With MS-PBEl, we obtain for CuFe$_{2}$Hf$_{3}$ [#123] (remark: doubtful: it includes the strain energy of another functional's geometry) a heat of formation of -0.29 eV atom⁻¹.

With r²SCAN, we obtain for AlCuS$_{2}$ [#84] a V/N of 23.5 A^3/atom. Measurements on AlCuS2 (I-42d) find a volume of 18.38 Å³/atom (diffraction).

With r²SCAN, we obtain for PtCu$_{4}$Ag$_{2}$ [#44] (+1.2% [100] uniaxial strain) a density of states N(E) averaged over approximately E$_{F}$ ± 0.2 eV of 0.303 states/eV per atom, an energy difference ΔE with respect to the unstrained lattice of 0.562 meV per atom and a σ (uniaxial, tension positive) of 1.194 GPa.

Calculations on CaCuAuSn2 [Cm] with r²SCAN yield a volumetric mass density of 7.807 g cm⁻³ and an average nearest-neighbour interatomic distance of 2.747 Å.

Calculations on Cu$_{3}$Pd$_{5}$ [#123] with r²SCAN yield a length of lattice vector a of 2.742 Å, a unit-cell edge length c of 14.56 Å, a volumetric mass density of 10.96 g cm⁻³, an average nearest-neighbour interatomic distance of 2.615 Å and a minimum pair distance r$_{min}$ around Pd sites of 2.614 Å.

With r²SCAN, we obtain for ZnMgSe$_{2}$ [#187] (remark: without LO-TO splitting) a top zone-centre optical mode of 329 cm-1.

Calculations on Co2Ni2Cu3 [Imm2] (at 4 GPa) with r²SCAN yield a density of states N(E) averaged over approximately E$_{F}$ ± 0.2 eV of 0.750 states/eV per atom, a spin polarisation in the vicinity of the Fermi level of -59.91 % and a maximum atom-resolved spin moment of 1.903 μB.

Calculations on Y$_{6}$P$_{2}$SbAs$_{3}$ [#8] with HSE06 yield a theoretical bandgap energy of 0.00 eV.

With AM05, we obtain for Co$_{4}$MnTi [#216] ((001) biaxial strain, ε = -1.5%) a magnetic moment per atom of 1.22 μB/atom.

Calculations on Y$_{2}$O$_{2}$Te [#139] ((110) biaxial strain, ε$_{∥}$ = +2%, ε$_{⊥}$ = 0) with PET-OMat-S (machine-learned potential) yield an energy difference ΔE with respect to the unstrained lattice of 9.013 meV per atom and a direction-averaged in-plane stress σ$_{ip}$ (positive for tension) of 3.377 GPa.

With HSE06, we obtain for Pd$_{8}$W [#139] (using the WRu$_{8}$ cell parameters) a density of states N(E) averaged over approximately E$_{F}$ ± 0.2 eV of 0.399 states/eV per atom.

Calculations on GeIn4STe6 [P-3m1] with LDA (VWN) yield a density of states N(E) averaged over approximately E$_{F}$ ± 0.4 eV of 0.365 states/eV per atom.

Calculations on Ni$_{2}$SrO$_{3}$ [#65] with HSE06 (remark: doubtful) yield a theoretical bandgap energy of 1.96 eV.

With mBEEF, we obtain for Ga$_{5}$IrNb [#123] a density of states N(E) averaged over approximately E$_{F}$ ± 0.2 eV of 0.448 states/eV per atom.

Calculations on MoV$_{2}$WSe$_{8}$ [#8] ((100) biaxial strain, ε = -1.6%) with rev-vdW-DF2 yield a density of states N(E) averaged over approximately E$_{F}$ ± 0.4 eV of 0.469 states/eV per atom, an energy difference ΔE with respect to the unstrained lattice of 6.444 meV per atom and a direction-averaged in-plane stress σ$_{ip}$ (positive for tension) of -3.331 GPa.

With PET-OMat-S (machine-learned potential), we obtain for InScN2 [P-3m1] a bulk modulus K of 141 GPa.

Calculations on La$_{2}$C$_{2}$P$_{4}$ClF [#6] with r²SCAN (remark: doubtful: the gap is so narrow that the bands may be inverted) yield an orientationally averaged effective hole mass (harmonic average) of 0.298 m0.

Calculations on cubic Cs2ThBr6 [Fm-3m] (on the lattice of Cs2ThI6) with r²SCAN (remark: doubtful) yield an orientationally averaged effective hole mass (harmonic average) of 2.602 m0.

Calculations on CuAu [#221] ((001) biaxial strain, ε = -2.4%) with r²SCAN yield a density of states N(E) averaged over approximately E$_{F}$ ± 0.2 eV of 0.289 states/eV per atom, a mean magnitude of the group velocity on the Fermi surface of 11.06 10⁵ m/s and a direction-averaged in-plane stress σ$_{ip}$ (positive for tension) of 0.793 GPa.

With HSE06+BSE, we obtain for InHgN$_{3}$O$_{6}$ [#146] a lowest direct exciton binding energy of 1.363 eV.

Calculations on C$_{24}$H$_{16}$F$_{4}$I$_{2}$N$_{2}$ [#2] (-1.2% [010] uniaxial strain) with vdW-DF-cx (remark: doubtful: the cells may differ in a second way, such as a distortion that only some of them made, so their differences needn't come from the stated change) yield an orientationally averaged effective hole mass (harmonic average) of 4.849 m0.

Calculations on Al4PAs3 [Amm2] with r²SCAN yield a theoretical bandgap energy of 1.64 eV.

Calculations on NiLaBC [#76] with PBE yield a maximum atom-resolved spin moment of 0.000 μB.

With HSE06, we obtain for Mg4Pb4Te3SSe4 [P1] a theoretical direct band gap of 1.143 eV.

With r2SCAN+D3(BJ), we obtain for AgSO3 [C2/m] a V/N of 15.4 A^3/atom.

With PBEsol, we obtain for RhV$_{3}$Sc$_{2}$ [#166] a V/N of 15.9 A^3/atom.

Calculations on Mg$_{2}$SrTe$_{3}$ [#164] with WC yield a CBM effective mass of 0.27 m0.

Calculations on GaLaO$_{3}$ [#221] with HSE06 yield a V/N of 11.6 A^3/atom. In experiments on GaLaO3 (Pnma), the volume is 11.78 Å³/atom (diffraction).

Calculations on a 2D sheet of WS$_{2}$ (under an in-plane biaxial strain of -1%) with r²SCAN (remark: without LO-TO splitting) yield a top zone-centre optical mode of 442 cm-1.

With rev-vdW-DF2, we obtain for CrTe$_{3}$ [#11] a V/N of 26.3 A^3/atom.

Calculations on In5P2As2Sb [C2] with GFN1-xTB (tight binding) yield a V/N of 28.4 A^3/atom.

With SevenNet-l3i5+D3(BJ) (machine-learned potential), we obtain for HfZnY$_{2}$O$_{6}$ [#12] a bulk modulus K of 134 GPa.